Formula	Symmetry	experimental value	Method	Remark	ω_max(Γ) [cm-1]
Zr₁₁TiO₂₄	P1	-	r2SCAN	without LO-TO splitting	739
Tb₃CuSnSe₇	P6₃	-	r2SCAN	without LO-TO splitting	259
KNaB₂O₄	R3	-	r2SCAN	without LO-TO splitting	1559
β-ZnMoO₄	-	highest zone-centre phonon 878 cm⁻¹ (powder, FT-Raman)	r²SCAN+rVV10	without LO-TO splitting	883
TlIn₅S₆	P2₁/m	-	r²SCAN+rVV10	without LO-TO splitting	330
BiHg₂BeF₇	P1̄	-	HSE06	without LO-TO splitting	826
calcite-type LuBO₃	-	-	r2SCAN	without LO-TO splitting	1248
KInF₄	Cmc2₁	-	r2SCAN	without LO-TO splitting	549
PbZrF₆	P2/c	-	r²SCAN+rVV10	without LO-TO splitting	554
Na5CuPoO2	P4/mmm	-	r2SCAN	without LO-TO splitting	645
BaF₂	P3̄m1	BaF2 (fluorite, Fm-3m): highest zone-centre phonon 240.9 cm⁻¹ (single crystal, 300 K, Raman spectroscopy)	r²SCAN+rVV10	without LO-TO splitting	256
NaOH·2H₂O	Amm2	-	r²SCAN+rVV10	without LO-TO splitting	3764
Cs₂RbCl₃F₁₂	C2/m	-	HSE06	without LO-TO splitting	684
Na₂NiP₂	Cmcm	-	r²SCAN+rVV10	without LO-TO splitting	497
AlPaTiO₆	P312	-	r2SCAN	without LO-TO splitting	762
Cd(SeCN)2	C2/m	-	r2SCAN	without LO-TO splitting	2178
AcBiBr6	P-6	-	r²SCAN+rVV10	without LO-TO splitting	158
NaPb₂SbTe₄	Cmmm	-	r²SCAN+rVV10	without LO-TO splitting	141
Cu₃AuB₄Se₈	P4̄	-	r²SCAN+rVV10	without LO-TO splitting	623
KBi₂O₂Cl₃	Cmcm	-	r2SCAN	without LO-TO splitting	514
Suzuki-type Na₆CdCl₈	-	-	r2SCAN	without LO-TO splitting	222
langasite-type Sr₃Ga₂Ge₄O₁₄	-	-	r2SCAN	without LO-TO splitting	848
Ag₂TaVO₆	Pmc2₁	-	r2SCAN	without LO-TO splitting	909
PdTiS₂	P3m1	-	r²SCAN+rVV10	without LO-TO splitting	373
Li2Br3O2(ClO2)	P-1	-	r²SCAN+rVV10	without LO-TO splitting	855
In2S3	R-3c	In2S3 (tetragonal defect spinel, I41/amd): highest zone-centre phonon 367 cm⁻¹ (Raman scattering)	r²SCAN+rVV10	without LO-TO splitting	348
KAuPo₂	P4/mbm	-	r²SCAN+rVV10	without LO-TO splitting	153
KNO₃	P6₃22	-	r2SCAN	without LO-TO splitting	1403
CsPbBiS₃	P2₁/m	-	r²SCAN+rVV10	without LO-TO splitting	255
GaAlV₂O₈	Cm	-	r2SCAN	without LO-TO splitting	974
La2BiO4Br	P4mm	-	r2SCAN	without LO-TO splitting	515
RbKSe₃	Cmc2₁	-	r²SCAN+rVV10	without LO-TO splitting	254